How well do first-principles methods describe spinel MnIn2O4?

Lattice constant a. Calculations give 9.123 Å with DFT-PBE, 9.004 Å with DFT-PBEsol and 9.172 Å with PBE+U. In the lab it is 9.007 Å (powder).